First-principles data

At the DFT-HSE06 level, hexagonal Laves phase ScOs₂ shows an Os spin moment of 0.21 μ_B. At the PBE+U level, alpha-potassium ytterbium tungstate shows a lattice parameter along the a axis of 10.895 Å, a unit cell dimension b of 10.493 Å, a length of lattice vector c of 7.555 Å and a lattice parameter β of 131.23 degrees. At the r²SCAN0 level, chromium silicide (Cr₅Si₃) (I4/mcm) shows a net spin moment of 1.3 Bohr magnetons per atom. According to PET-OMATPES (a learned potential that was trained on r²SCAN), at its own relaxed structure and not DFT's, antimony pentoxide (C2/c) has a volume of 11 Å³/atom. In the lab, it shows a volume of 11.37 Å³/atom (diffraction). At the DFT (LDA) level, rutile-type iridium oxide shows a net spin moment of 0.0 Bohr magnetons per atom. According to vdW-DF-cx, Reuss's bound, as under hydrostatic pressure, delafossite PdCrO₂ has a bulk modulus B of 161 GPa. At the PBE0 level, inverse spinel CuFe2O4 (Imma) shows a Cu spin moment of 0.73 μ_B and a Fe spin moment of 3.99 μ_B. According to optB86b-vdW, CsCl-type nitinol has an elastic stiffness coefficient c33 of 186 GPa, an elastic stiffness coefficient c44 of 48.1 GPa and an elastic stiffness coefficient c66 of 48.1 GPa. When TiNi (Pm-3m) is measured, the C44 is 40 GPa (B2). According to rev-vdW-DF2, MnGeP2 (I-42d) has an E_form of -0.1 eV atom⁻¹. According to RPBE, lithium barium fluoride (Pm-3m) has an ion-clamped dielectric constant of 2.51. At the an optimally tuned hybrid with spin-orbit coupling level, zircon-type lutetium orthovanadate (on the r2SCAN structure) shows a calculated band-gap energy of 5.1 eV. As measured, it has a band gap of 3.87 eV (luminescence excitation spectra). At the G0W0 and the Wannier-Mott model, for the lowest exciton, which may be dark or indirect level, SrCd2Sb2 (P-3m1) (on the r2SCAN+rVV10 structure) (remark: with the binding by the Wannier–Mott model) shows a calculated optical gap of 0.67 eV. According to vdW-DF2, α-potassium lutetium tungstate has a volume of 14 Å³/atom. As measured, KLuW2O8 (C2/c) has a volume of 12.85 Å³/atom (293 K, diffraction). According to PBE0, tetragonal potassium superoxide (I4/mmm) has a calculated band-gap energy of 3.1 eV. At the HSE06+D3 level, NbS₂Cl₂ (C2/m) shows a calculated Eg^dir of 2.40 eV. At the MACE-MPA-0 (a learned potential that was trained on PBE), at its own relaxed structure and not DFT's level, magnesium oxide shows an E_form of -2.7 eV atom⁻¹. As measured, it has a formation enthalpy of -601.7 kJ/mol (298 K, coarse-crystalline). According to PBE0, antimony sulfobromide (Pnma) has a volume of 30 Å³/atom. In the lab, it shows a volume of 26.18 Å³/atom (diffraction). At the G0W0 and the Bethe-Salpeter equation, for the lowest exciton, which may be dark or indirect level, rhombohedral silver tantalate (R3c) (on the r2SCAN structure) (remark: estimated for the indirect exciton, with the direct one at 3.53 eV) shows a calculated optical gap of 3.41 eV. At the B3LYP level, C15 NbCo₂ (Fd-3m) shows an E_form of 0.0 eV atom⁻¹. Measurements on it find a formation enthalpy of -13.7 kcal/mol (298 K). At the r²SCAN+D3 level, body-centered cubic sodium shows a longitudinal wave velocity vl of 3.42 km/s, a shear-wave speed of 1.72 km/s and a Debye temp. of 161 K. When it is measured, the longitudinal speed of sound is 3200 m/s (bcc), the transverse speed of sound is 1620 m/s and the Debye temperature is 158 K (low-temperature value). At the BLYP level, cubic Laves phase LaAl2 (Fd-3m) shows a volume of 24 Å³/atom. According to vdW-DF-cx, LiGaO2 (Pna21) has an E_form of -2.1 eV atom⁻¹. According to revPBE+D3, vacancy-ordered double perovskite rubidium hexabromotellurate has a lattice parameter along the a axis of 10.841 Å. Experimentally, it has a = 10.713 Å (X-ray diffraction). According to revPBE, Heusler Ni2HfAl (Fm-3m) has a volume of 14 Å³/atom. According to HSE06+D3, C15 NbCr₂ has a net spin moment of 0.1 Bohr magnetons per atom. According to DFT (LDA), layered perovskite distrontium ruthenate has a Ru spin moment of 0.00 μ_B. According to r²SCAN+U, harmonic, magnetite (iron(II,III) oxide) (remark: without LO-TO splitting) has a highest phonon wavenumber at q = 0 (without LO–TO splitting) of 681 cm-1. As measured, it has a highest zone-centre phonon of 668 cm⁻¹ (magnetite, single crystal, A1g, highest of the Raman-active modes, polarized Raman). At the vdW-DF2 level, calcium oxide (remark: without LO-TO splitting) shows a highest phonon wavenumber at q = 0 (without LO–TO splitting) of 263 cm-1. In experiments on it, the highest zone-centre phonon is 311 cm⁻¹. According to AM05, orthorhombic palladium disulfide (Pbca) has a volume of 21 Å³/atom. Experiment gives it a volume of 18.99 Å³/atom (diffraction). At the B3LYP level, barium gadolinium niobate (I4/m) shows a lattice parameter along the a axis of 6.042 Å and a length of lattice vector c of 8.621 Å. Measurements on Ba2GdNbO6 (I4/m) find a = 5.999, c = 8.52 Å (diffraction). At the LAK level, epsilon-iron monosilicide (P2₁3) shows a volume of 11 Å³/atom. According to r²SCAN0, rutile-type iron(II) fluoride has a bulk modulus B of 115 GPa. In experiments on it, the bulk modulus is 100 GPa (rutile, single crystal, 298 K, isothermal, high-pressure X-ray diffraction).